| crystal | space group | system | theory | remark | result | experiment |
|---|---|---|---|---|---|---|
| Ba2Mg3Al | R-3m | - | r²SCAN | - | a-axis length 6.424 Å; c-axis lattice parameter 15.86 Å | - |
| YGaI4 | C2/m | neutral I monovacancy (V_{I}) (next to 2 Ga and 1 Y), 36-atom cell | RS-DDH | doubtful | net spin magnetic moment per cell 1 μ_B | - |
| LiLuTe2 | P-3m1 | neutral Li vacancy, 36-atom cell, from the pure elements | HSE06 | doubtful: it includes the strain energy of another functional's geometry | formation enthalpy 2.5 eV | - |
| ScNbPd6 | P4/mmm | neutral Nb vacancy, 32-atom cell, from the pure elements | LDA | doubtful: it includes the strain energy of another functional's geometry | formation enthalpy 2.8 eV | - |
| ordered MoS1.5Se0.5 | P1 | - | HSE06+D3 | - | calculated bandgap 1.5 eV | MoS1.5Se0.5 (alloy, P63/mmc): optical gap 1.79 eV (1 layer, photoluminescence) |
| Nb4Mo8IrRh3 | Cm | - | r²SCAN | - | average distance from Ir to its 12 nearest neighbors 2.807 Å; average distance from Rh to its 12 nearest neighbors 2.809 Å | - |
| Nb2VC2 | - | (001)-oriented film, about 11 Å thick (on the ordered crystal's own axes), with W for the outermost V | GGA-PBEsol | - | mean nearest-neighbor separation 2.025 Å; geometric thickness (center to center of the outermost atoms) 9.766 Å; nearest-neighbor distance between a substituted site and the rest of the film 1.936 Å | - |
| LiSrBi | P4/nmm | - | PBEsol+D3 | doubtful | electron band mass 0.15 m₀ | - |